DFT results

DFT-r2SCAN gives Ni2GaO4(311) surface (Fd-3m, No. 227) a surface energy per unit area of 1.51 J m⁻².

DFT-r2SCAN predicts that Hf3Al7Si2(118) surface (I-4m2, No. 119) has a surface energy per unit area of 1.63 J m⁻².

r²SCAN+rVV10 gives Zn2InAsSe2 (Imm2, No. 44) (temperature: 300) a lattice thermal conductivity along the most conductive direction at 300 K (BTE, r2SCAN) of 10.94 W/m-K, a directionally averaged lattice thermal conductivity κ_l at 300 K for a monoisotopic composition (Peierls–Boltzmann equation, r2SCAN) of 10.73 W/m-K, a four-phonon contribution to the total scattering rate of heat-carrying phonons at 300 K (BTE, r2SCAN) of 13.1 %, a mean free path above which phonons carry half of the heat at 300 K (Boltzmann transport, r²SCAN) of 159.8 nm, a r2SCAN phonon thermal conductivity in the a direction at 300 K from Boltzmann transport theory of 10.94 W/m-K and a lattice thermal conductivity along the b axis at 300 K (BTE, r2SCAN) of 10.84 W/m-K.

r²SCAN+rVV10 gives AgCuMgGeTe4 (I-4, No. 82) (temperature: 300) a lattice thermal conductivity along the most conductive direction at 300 K (BTE, r2SCAN) of 2.33 W/m-K, a directionally averaged lattice thermal conductivity κ_l at 300 K for a monoisotopic composition (Peierls–Boltzmann equation, r2SCAN) of 2.34 W/m-K, a four-phonon contribution to the total scattering rate of heat-carrying phonons at 300 K (BTE, r2SCAN) of 22.0 %, a mean free path above which phonons carry half of the heat at 300 K (Boltzmann transport, r²SCAN) of 73.2 nm, a r2SCAN phonon thermal conductivity in the a direction at 300 K from Boltzmann transport theory of 2.33 W/m-K and a lattice thermal conductivity along the b axis at 300 K (BTE, r2SCAN) of 2.33 W/m-K.

r²SCAN+rVV10 gives VC (P63/mmc) a calculated energy gap of 0.00 eV. In experiments on VC (NaCl type, Fm-3m), the band gap is 0 eV (a metal, no gap).

DFT-r2SCAN gives Cu4AgSn (F-43m, No. 216) an α_V/3 at 300 K (r2SCAN, full QHA) of 23.0 ppm/°C and a degree of cancellation of the positive thermal expansivity contribution by negative-γ phonon modes at T = 300 K (r2SCAN meta-GGA) of 0.00 %.

DFT-r2SCAN predicts that PKU-5 (Al4B6O15) has a volume of 9.8 Å^3/atom.

DFT-r2SCAN gives AuBe2 (Fd-3m, No. 227) a crystallographic density D_x of 10.86 g cm⁻³, an energy above the lowest-energy combination of other phases of 9 meV/atom, an atomisation energy per atom of 3.79 eV/atom and a Fermi-level density of states of 0.12 per eV per atom.

r²SCAN+rVV10 gives ZrN (P-3m1) a bulk modulus of 264 GPa. In experiments on ZrN (Fm-3m), the bulk modulus is 216 GPa (single crystal, from measured single-crystal elastic constants).

r²SCAN+rVV10 gives Ba4ZnGaN4 (Cmmm, No. 65) a volume of 22.1 Å^3/atom.

DFT-HSE06 gives Na4Zn3V3O12Cl (P6_3, No. 173) a calculated minimum vertical gap between the valence and conduction bands of 5.23 eV.

DFT-r2SCAN gives Pd6ThO8(110) surface (Fm-3m, No. 225) (remark: may be polar) a surface energy per unit area of 1.27 J m⁻².

Boltzmann equation in r²SCAN+U, with Al's mass set to 175 predicts that delafossite copper aluminum dioxide (R-3m, No. 166) (temperature: 300, mass of: Al, mass: 175.0) has an interband tunnelling share of the lattice thermal conductivity at 300 K (Boltzmann equation, r²SCAN+U, modified mass for one element) of 0.26 %, a relative contribution of four-phonon processes to the scattering of heat-carrying modes at 300 K, from the r²SCAN+U Boltzmann transport equation with the atomic mass of one element modified of 12.2 %, a phonon MFP at 50% κ_L accumulation at 300 K from the r2SCAN+U BTE with the atomic mass of one element modified of 220.1 nm, a κ_lat(300 K) along the a axis from the BTE with r2SCAN+U force constants and mass substitution on one element of 33.01 W/m-K, a κ_ph along b (300 K, Peierls–Boltzmann equation, r²SCAN+U, mass substitution on one element) of 33.01 W/m-K and a lattice thermal conductivity along the c axis at 300 K (BTE, r2SCAN+U, one element's mass altered) of 45.57 W/m-K.

DFT-r2SCAN predicts that iron tetraboride (P4_2/nmc, No. 137) has a shear modulus μ of 224 GPa and an elastic modulus (E) of 543 GPa.

DFT-r2SCAN gives AlCrP2O2N4 (P-1) a shear modulus μ of 167 GPa and an elastic modulus (E) of 407 GPa.

GLLB-SC gives SrGa2P2 (P2/m, No. 10) a calculated ΔE_g (smallest vertical gap minus band gap, GLLB-SC) of 0.11 eV.

DFT-r2SCAN predicts that ordered Sc0.125Al0.875N (Pm, No. 6) has a max. k_t² of 2.8 %, a maximum longitudinal piezoelectric strain coefficient of 3.2 pC/N, a highest longitudinal piezoelectric stress constant of 0.95 C/m2, a largest thin-film transverse piezoelectric coefficient e31,f of 0.68 C/m2, a maximum piezoelectric voltage constant g_33 of 37.6 mV m/N and a maximum energy harvesting figure of merit e31,f²/ε of 5.8 GPa.

DFT-HSE06 gives RuSi2 (Cmce, No. 64) a calculated energy gap of 1.12 eV.

DFT-HSE06 gives Rb2CdZn2GeTe6 (P2_12_12_1, No. 19) a calculated energy gap of 0.62 eV.

DFT-r2SCAN predicts that HfZnAl2 (P4/mmm, No. 123) has a net magnetic moment μ of 0.00 Bohr magnetons per atom.

r²SCAN+rVV10 predicts that HgTe3 (Im-3m, No. 229) has a volume of 29.7 Å^3/atom.

DFT-r2SCAN predicts that Ge5O6 (F-43m, No. 216) has a formation energy per atom of -1.30 eV/atom.

r²SCAN+rVV10 predicts that CuMgHg2GaTe5 (C222_1, No. 20) has a formation energy per atom of -0.37 eV/atom.

r²SCAN+U predicts that the (100) surface of LiFe2GaRh2O8 (P43212) (remark: may be polar) has a surface energy per unit area of 1.64 J m⁻².

DFT-HSE06 predicts that LiZnGaO3 (Cmc21) has a volume of 11.2 Å^3/atom.

DFT-r2SCAN predicts that LiMn3AsTe3 (R3m, No. 160) has a bulk modulus of 31 GPa.

isotropic Eliashberg theory in r²SCAN predicts that ScMgTiB6 (P6/mmm, No. 191) has a r2SCAN superconducting transition temperature from isotropic Eliashberg theory of 0.4 K.

DFT-r2SCAN gives HfMnCo4Al2 (P4/mmm, No. 123) a max. atomic moment of 3.13 μ_B, a μ_0M_s of 0.59 T, an absolute spin polarisation at the Fermi level of 84 % and an energy gain of the FM state over the most stable alternative spin configuration of 14 meV per magnetic atom.

DFT-r2SCAN predicts that Sc3O4 (Fd-3m) has a variation of reflectance R with polarisation at 633 nm of 0 points, an avg. imaginary dielectric constant from band-to-band transitions (800–2500 nm) of 4.5, an average C_abs/V of a small sphere in water (λ = 700–1350 nm) of 38.2 μm² per μm³ and an average C_abs/V of a small sphere in water (λ = 400–700 nm) of 4.9 μm² per μm³.

DFT-r2SCAN predicts that beryllium orthosilicate (I-4, No. 82) (temperature: 300) has a lattice thermal conductivity κ_L in the c direction at 300 K from the phonon BTE with the r2SCAN functional of 78.06 W/m-K and a r2SCAN-calculated κ_ph/CLTE at T = 300 K of 20.16 MW/m.

r²SCAN+rVV10 predicts that NaCu3S2 (R-3m) has a crystallographic density D_x of 3.72 g cm⁻³, an energy above the lowest-energy combination of other phases of 89 meV/atom and an atomisation energy per atom of 3.73 eV/atom.

DFT-r2SCAN gives RbTe2O6 (R-3m) a bulk modulus of 111 GPa.